When Ca4BiTe2I in Cmmm, no. 65 is calculated with r²SCAN+rVV10, the theoretical minimum direct band gap is 1.19 eV.

When LiAg6In in Fm-3m, no. 225 is calculated with DFT (r2SCAN), the theoretical VBM–CBM gap is 0.0 eV.

We ran DFT (PBE) on Ba2GaH6(BH4) in R3m, no. 160 and found that its mass density is 3.83 g/cm3, its energy above the convex hull of competing phases is 24 meV per atom and its E_coh is 2.85 eV per atom.

When NaSb in Cmcm is calculated with hybrid DFT (HSE06), the theoretical VBM–CBM gap is 0.0 eV. In experiments on NaSb (monoclinic, P21/c), the band gap is 0.8 eV (approximate).

When Pd5HgSb in P4/mmm, no. 123 is calculated with phonons alone in r²SCAN, at 300 K, the electron mean free path λ at 300 K (r2SCAN) is 18.4 nm.

We ran r²SCAN+rVV10 on CaMgInP2 in R-3m, no. 166 and found that its theoretical minimum direct band gap is 1.12 eV.

When Ca2Tl8N in P-3m1 (wavelength: 633, thickness: 10) is calculated with r²SCAN+rVV10, the lowest plasma energy E_p over electric-field directions is 1.40 eV, the optical reflectivity at a wavelength of 633 nm is 75 %, the Q_LSP (−ε′/ε″) at 633 nm is 0.99, the L* value is 88, the CIELAB a* is 2 and the CIELAB b* is -3.

When TlIn3AsP3 in Pmm2, no. 25 is calculated with r²SCAN with spin-orbit coupling, the split-off energy Δ_0 at the VBM in r²SCAN is 0.210 eV, the valence-band-edge spin splitting calculated with r²SCAN is 0.000 meV, the r2SCAN-calculated Rashba SOC parameter α of the VB edge is 0.10 eV Å, the r2SCAN share of the spin texture along one axis near the VBM is 59 % and the overall single-axis fraction of the VBM spin texture (r2SCAN) is 53 %.

We ran DFT (r2SCAN) on CoBe4 in P-3m1 (remark: the magnetic order is undecided) and found that its net magnetization is 0.3 μ_B/atom.

When Cs5Ag3Cl4 in P-3m1, no. 164 is calculated with vdW-DF3-opt2, the cell volume per atom is 38 Å^3/atom.

We ran r²SCAN+D4 on MoOCl4 in I4, no. 79 and found that its ΔE_f is -1.3 eV per atom. As measured, MoOCl4 (phase not stated) has a formation enthalpy of -153 kcal/mol (298 K).

When La2SnS5 in Pbam, no. 55 is calculated with r²SCAN+rVV10, the net magnetization is 0.0 μ_B/atom.

When Rh4Cd3Sn in Im-3m is calculated with DFT (r2SCAN), the mass density is 11.09 g/cm3, the energy above the convex hull of competing phases is 15 meV per atom, the E_coh is 3.82 eV per atom and the DOS at E_F is 0.40 per eV per atom.

When ScTi2O4 in I4/mmm, no. 139 is calculated with DFT (r2SCAN), the theoretical VBM–CBM gap is 0.0 eV.

When YPdSn in F-43m is calculated with a learned potential, quasi-harmonic to first order, on a structure that the potential relaxed and DFT didn't, the axial thermal expansivity (1/c)(dc/dT) at 300 K from an ML potential is 11.1 ppm/°C.

When Cu2S in Cmcm, no. 63 is calculated with hybrid DFT (HSE06), the optical permittivity ε_opt is 7.23, the lowest zone-centre optical mode frequency is 59 cm-1 and the highest zone-centre phonon wavenumber with the longitudinal-optical (LO) correction is 409 cm-1.

We ran r²SCAN+rVV10 on K2Be2TeS4 in Cmcm and found that its static k value is 15.

When PtIrO4 in Cmmm, no. 65 is calculated with DFT (PBEsol), the ΔE_f is -0.7 eV per atom.

When Y2ZrH8 in R-3m, no. 166 is calculated with DFT (r2SCAN), the cell volume per atom is 9 Å^3/atom.

We ran r²SCAN+D4 on Ga2IBr in Amm2, no. 38 and found that its net magnetization is 0.0 μ_B/atom.

When Rb2HgO2 in I4/mmm, no. 139 is calculated with DFT (r2SCAN), the cell volume per atom is 24 Å^3/atom. In the lab, it shows a volume of 24.39 Å³/atom (diffraction).

We ran DD-r²SCANH with spin-orbit coupling on matlockite-type BiOI and found that its offset of the lowest direct gap above the band gap computed with DD-r²SCANH is 0.07 eV.

We ran DFT (r2SCAN) on Y2Os3Be in P63/mmc, no. 194 and found that its net magnetization is 0.0 μ_B/atom.

When ZrNbAs in I4/mmm, no. 139 is calculated with r²SCAN+rVV10, the ΔE_f is -1.0 eV per atom.